{"formula": "indium monotelluride (InTe)", "case": "two-dimensional crystal, in-plane strain: +2%, biaxial", "xc": "DFT-LDA", "calculated band gap [eV]": 1.27}
{"formula": "MnCoPd2", "sg": "Pmmm", "xc": "AM05", "magnetic moment [μB/atom]": 1.55}
{"formula": "Th2Sb2SeO", "sg": "P21/m", "case": "3 GPa", "xc": "DFT (PBEsol)", "volume [Å³/atom]": 23.9}
{"formula": "ordered Ge0.125Sn0.875", "sg": "P-43m", "case": "uniaxial strain ε = +1.6% along [110]", "xc": "optB88-vdW", "density of states within about 0.2 eV of the Fermi level [states/eV per atom]": 0.108, "energy relative to the unstrained cell [meV/atom]": 1.392, "uniaxial stress, positive in tension [GPa]": 0.810}
{"formula": "Sr2Fe2O5", "sg": "Ima2", "case": "AFM stacking of FM (100) layers", "xc": "DFT (PBE)", "remark": "doubtful", "density of states within about 0.4 eV of the Fermi level [states/eV per atom]": 0.269, "spin polarisation near the Fermi level [%]": 17.01, "energy relative to the ferromagnetic start [meV per Fe atom]": -118.6}
{"formula": "Ag2CuAl", "sg": "P3m1", "case": "constrained to the Ag2CuSn lattice", "xc": "SCAN", "density of states within about 0.2 eV of the Fermi level [states/eV per atom]": 0.321, "mean Fermi velocity [10⁵ m/s]": 7.837}
{"formula": "Ru2GaP", "sg": "P21", "case": "uniaxial strain ε = -3% along [001]", "xc": "DFT-LDA", "calculated band gap [eV]": 0.00}
{"formula": "ordered AlP0.375As0.625", "sg": "Pm", "case": "under uniaxial strain of -3.6% in the [001] direction, other dimensions fixed", "xc": "HSE06@PBE", "calculated band gap [eV]": 1.75}
{"formula": "WSiC2", "sg": "P3m1", "case": "+2.25% [11-20]/[0001] shear strain", "xc": "DFT (PBE)", "density of states within about 0.4 eV of the Fermi level [states/eV per atom]": 0.325}
{"formula": "HfVSi4", "sg": "Amm2", "xc": "r2SCAN meta-GGA", "density of states within about 0.2 eV of the Fermi level [states/eV per atom]": 0.549}
{"formula": "ordered MnSe0.5Te0.5", "sg": "P2/m", "xc": "DFT (PBE)", "magnetic moment [μB/atom]": 0.00}
{"formula": "Sc2Al3BN6", "sg": "Cm", "xc": "SevenNet-0 (machine-learned potential)", "remark": "without LO-TO splitting", "highest zone-center phonon [cm-1]": 887}
{"formula": "Ba2HfPbO6", "sg": "P4/mmm", "case": "2.5 GPa", "xc": "DFT (PBEsol)", "lattice constant a [Å]": 4.197, "lattice constant c [Å]": 8.373, "density [g/cm³]": 8.517, "mean distance to the nearest neighbour [Å]": 2.249, "mean distance from the Hf site to its 6 nearest neighbours [Å]": 2.076}
{"formula": "ordered SnSe0.5Te0.5", "sg": "R-3m", "case": "constrained to the Pb2SeTe lattice", "xc": "DFT (PBE)", "mean distance to the nearest neighbour [Å]": 3.177, "mean distance from the Sn site to its 6 nearest neighbours [Å]": 3.196}
{"formula": "Pb6SeS2Te3", "sg": "P31m", "xc": "DFT (PBE)", "formation energy [eV/atom]": -0.36}
{"formula": "VNi2", "sg": "I4/mmm", "case": "constrained to the TaNi2 lattice", "xc": "DFT (PBE)", "lowest optical phonon at the zone centre (negative if imaginary) [cm⁻¹]": 143.3}
{"formula": "cadmium metastannate (CdSnO3)", "sg": "Pnma", "case": "uniaxial strain ε = +0.75% along [010]", "xc": "r2SCAN meta-GGA", "lattice constant a [Å]": 5.604, "lattice constant b [Å]": 7.981, "lattice constant c [Å]": 5.480, "density [g/cm³]": 7.565, "mean distance to the nearest neighbour [Å]": 2.107, "shortest distance from Cd to its first shell of neighbours [Å]": 2.262, "experiment": "CdSnO3 (perovskite, Pnma): a = 7.8 Å (monoclinic pseudocubic cell, 8 formula units, on the paper's own axes); unstrained CdSnO3 (perovskite type, Pnma): density 7.615 g/cm³ (X-ray cell volume)"}
{"formula": "anti-CdI2-type tantalum hemicarbide", "case": "-2.4% biaxial strain parallel to (0001)", "xc": "DFT-LDA", "remark": "without LO-TO splitting", "highest zone-center phonon [cm-1]": 715}
{"formula": "Sr2SnZrO6", "sg": "Amm2", "xc": "MACE-MPA-0 (machine-learned potential)", "volume [Å³/atom]": 14.3}
{"formula": "ordered Sr0.5Ca0.5SnO3", "sg": "P4/mmm", "xc": "PW91", "remark": "doubtful", "hole mass (harmonic mean over directions) [m_e]": 1.043}
{"formula": "TaCrN2", "sg": "P4/mmm", "xc": "DFT (PBEsol)", "magnetic moment [μB/atom]": 0.57}
{"formula": "In2AlSb3", "sg": "P3m1", "xc": "PET-MAD-S 1.6+D3(BJ) (machine-learned potential)", "volume [Å³/atom]": 32.5}
{"formula": "Ga2AlSb3", "sg": "Imm2", "xc": "DFT (PBE)", "lattice constant a [Å]": 4.413, "lattice constant b [Å]": 13.20, "lattice constant c [Å]": 6.199, "density [g/cm³]": 4.892, "mean distance to the nearest neighbour [Å]": 2.690, "shortest distance from Al to its first shell of neighbours [Å]": 2.695}
{"formula": "Ge2BiSb3Te8", "sg": "Pm", "case": "-2% biaxial strain in the (001) plane", "xc": "rev-vdW-DF2", "longest distance from Ge to its first shell of neighbours [Å]": 2.848, "strain normal to the (001) plane [%]": 2.332}
{"formula": "CaAlGaSe4", "sg": "I-4", "xc": "r2SCAN meta-GGA", "electron effective mass [m_e]": 0.32}
{"formula": "ordered Sc0.5Ga0.5N", "sg": "P4/mmm", "case": "+1.5% biaxial strain parallel to (001)", "xc": "PET-OMat-S (machine-learned potential)", "volume [Å³/atom]": 11.0}
{"formula": "lanthanum oxyselenide (La2O2Se)", "sg": "P-3m1", "case": "uniaxial strain ε = -2% along [0001]", "xc": "DFT-LDA", "hole mass (harmonic mean over directions) [m_e]": 1.042}
{"formula": "BaMnS3", "sg": "P63/mmc", "xc": "r2SCAN meta-GGA", "remark": "doubtful: it includes the strain energy of another functional's geometry", "formation energy [eV/atom]": -1.46}
{"formula": "Sn2Si4CGe5", "sg": "Cm", "case": "2 GPa", "xc": "DFT (PBE)", "volume [Å³/atom]": 21.5}
{"formula": "Hf3SnO8", "sg": "C222", "xc": "LAK", "formation energy [eV/atom]": -3.45}
{"formula": "AlN", "sg": "F-43m", "case": "+1.6% biaxial strain in the (001) plane", "xc": "DFT (PBEsol)", "remark": "without LO-TO splitting", "highest zone-center phonon [cm-1]": 644, "experiment": "AlN (F-43m): highest zone-centre phonon 646 cm⁻¹ (film, infrared spectroscopic ellipsometry)"}
{"formula": "magnesium tungsten oxide (MgWO4)", "sg": "I41/amd", "xc": "DFT (PBE)", "formation energy [eV/atom]": -2.34, "experiment": "MgWO4 (P2/c): formation enthalpy -1517 kJ/mol (298 K, Kubaschewski's thermochemical tables)"}